tetragonal VW4Ge3 (I4/mcm)
functional: PET-OMAD-S (machine-learned potential)
remark: without LO-TO splitting
highest zone-center phonon: 348 cm-1

In4TeS3 (C2/m), Cm order with 50% unlike pairs
functional: r2SCAN
electron effective mass: 0.37 m_e

GaAs5 (Cc), at 4 GPa
functional: HSE12s
calculated band gap: 0.00 eV

tetragonal LaCu2Ga2 (P4/nmm), in the unit cell of LaIr2Ga2
functional: r2SCAN
mean distance to the nearest neighbour: 2.665 Å
mean distance from the Cu site to its first shell of neighbours: 2.512 Å

Ni4Pd3 (I4/mmm)
functional: PET-OMat-S (machine-learned potential)
bulk modulus: 182 GPa

HfAl2F8 (C2/m), on the lattice of HfGa2F8
functional: PBEsol
remark: doubtful
electron effective mass: 2.48 m_e

CsRbPdSe2 (C2/m), C2/m order with 36% unlike pairs
functional: r2SCANh
calculated band gap: 1.79 eV

La2SbO2 (I4/mmm), on the lattice of Y2SbO2
functional: PBEsol
density of states within about 0.2 eV of the Fermi level: 0.164 states/eV per atom

HfVSn2S8 (P3m1), +1% biaxial strain in the (0001) plane
functional: HSE06+D3(BJ)
magnetic moment: 0.08 μB/atom

Mg3MoN3 (Cmcm)
functional: r2SCAN
lattice constant a: 8.396 Å
lattice constant b: 8.685 Å
lattice constant c: 4.415 Å
density: 4.351 g/cm³
mean distance to the nearest neighbour: 2.026 Å

tetragonal TiAu4 (I4/m), (001)-plane biaxial strain: +1%
functional: r2SCAN+rVV10+SOC
energy relative to the unstrained cell: 0.980 meV/atom
mean in-plane stress, positive in tension: 1.043 GPa

orthorhombic Ga2STe2 (Imm2), (100)-plane biaxial strain: -0.75%
functional: HLE17
remark: doubtful
hole mass (harmonic mean over directions): 0.412 m_e

hexagonal KSnBi (P63mc)
functional: PBEsol
lowest optical phonon at the zone centre (negative if imaginary): 29.73 cm⁻¹

trigonal AcFeO6I (P312)
functional: rSCAN
magnetic moment: 0.45 μB/atom

hexagonal CrS (P63/mmc), in the unit cell of CrSe
functional: PBEsol+SOC
density of states within about 0.2 eV of the Fermi level: 0.764 states/eV per atom
largest spin moment on one atom: 3.389 μB
largest orbital moment on one atom, in size: 0.022 μB
expt.: unstrained CrS (C2/c): ordered moment 3.4 μB (for Cr, 77 K)

TaRuCoCu (Pmmm)
functional: PBEsol
formation energy: -0.15 eV/atom

tetragonal MnFe2Pt2Pd5 (P4mm), (001) biaxial strain, ε∥ = -2.4%, ε⊥ = 0
functional: PBEsol
mean distance to the nearest neighbour: 2.603 Å
shortest distance from Fe to its first shell of neighbours: 2.572 Å
longest distance from Fe to its first shell of neighbours: 2.671 Å

RuCo4Al5 (Cmmm), -0.8% biaxial strain in the (001) plane
functional: LDA
density of states within about 0.2 eV of the Fermi level: 0.317 states/eV per atom

monoclinic C8H18N2O4 (C2/m), external pressure of 4 GPa
functional: vdW-DF
volume: 7.4 Å³/atom
expt.: C8H18N2O4 (C2/m) at ambient pressure: volume 8.38 Å³/atom (298 K, diffraction)

monoclinic SrAuO2 (C2/m), -0.5% [010] uniaxial strain
functional: evGW@r2SCAN
calculated band gap: 3.68 eV

orthorhombic In4GaScAs6 (Pmm2)
functional: r2SCAN
volume: 27.5 Å³/atom

orthorhombic HfIrAg (Cmcm), in the unit cell of HfIrCu
functional: PBEsol
density of states within about 0.2 eV of the Fermi level: 0.403 states/eV per atom
shear modulus (Hill average): 85.28 GPa
Young's modulus (Hill average): 231.7 GPa
Poisson's ratio (Hill average): 0.359
longitudinal speed of sound in a polycrystal: 4.804 km/s
transverse speed of sound in a polycrystal: 2.255 km/s

trigonal Mg2ScAs2 (P-3m1), (10-10)-plane biaxial strain: -3%
functional: rVV10
volume: 20.8 Å³/atom

tetragonal Ir3Co (I4/mmm), uniaxially strained by +2% along [001], zero transverse strain
functional: OFR2
density of states within about 0.2 eV of the Fermi level: 1.130 states/eV per atom
mean Fermi velocity: 4.271 10⁵ m/s
spin polarisation near the Fermi level: 0.06 %
largest spin moment on one atom: 1.467 μB

In4GaN5 (I-4m2)
functional: PBEsol
volume: 14.6 Å³/atom

Zr4GaSi (I422)
functional: r2SCAN+SOC
formation energy: -0.69 eV/atom

monoclinic Mg3Al2P4 (C2/c), external pressure of 1.5 GPa
functional: r2SCAN
median energy of the optical transitions: 4.934 eV

trigonal CdHgZnTe3 (P3m1)
functional: PBEsol
bulk modulus: 44 GPa

trigonal FrKLiAuTe2 (P3m1)
functional: PET-MAD-S 1.6 (machine-learned potential)
bulk modulus: 24 GPa

monoclinic TiVSn2S8 (P2/m)
functional: rev-vdW-DF2
formation energy: -0.79 eV/atom

orthorhombic ordered In0.8Al0.2P0.8Sb0.2 (Imm2), in the unit cell of In4AlAs4Sb
functional: SevenNet-l3i5 (machine-learned potential)
shear modulus (Hill average): 27.39 GPa
Young's modulus (Hill average): 65.35 GPa
Poisson's ratio (Hill average): 0.193
longitudinal speed of sound in a polycrystal: 4.189 km/s
transverse speed of sound in a polycrystal: 2.583 km/s
elastic Debye temperature: 274.2 K

tetragonal W3Ag2Ni (P4/mmm), in the unit cell of W3Ir2Ni
functional: PET-OMat-S (machine-learned potential)
bulk modulus: 270 GPa